{"formula": "C₈H₁₈N₂O₄", "sg": "C2/m", "case": "at a pressure of 2 GPa", "xc": "evGW0@r²SCAN", "calculated smallest direct gap [eV]": 8.486}
{"formula": "β-TeO₂", "case": "-4.5% biaxial strain parallel to (001), zero out-of-plane strain", "xc": "AK13", "calculated smallest direct gap [eV]": 2.843, "lab value": "unstrained TeO2 (Pbca): optical gap = 3.7 eV (optical absorption)"}